Calculated properties

r²SCAN run on RbAu4In2 in I4/mcm finished: lattice parameter along the a axis = 8.936 Å, lattice parameter c = 8.319 Å; vs lab value: a = 8.835, c = 8.274 Å (293 K, diffraction)
PBEsol run on WMo5 in P4/mmm finished: lattice parameter along the a axis = 3.135 Å, lattice parameter c = 9.407 Å
LDA run on ordered W0.5Mo0.5N in P3m1, carbon substitutional on nitrogen (C_{N}) (site 4 of 4), on 1 of 16 sublattice sites finished: lattice parameter along the a axis = 2.821 Å, lattice parameter c = 11.33 Å, average nearest-neighbor distance at the 6-coordinate dopant site = 2.137 Å, per-atom volume change ΔV/V_0 = 0.224 %
PBE run on TiMo3N2 in Imm2, indium substitutional on molybdenum (In_{Mo}) (site 3 of 3), 6.67% In doping finished: lattice parameter along the a axis = 4.235 Å, unit-cell edge length b = 4.327 Å, lattice parameter c = 8.033 Å, average nearest-neighbor distance at the 3-coordinate dopant site = 2.328 Å, per-atom volume change ΔV/V_0 = 1.979 %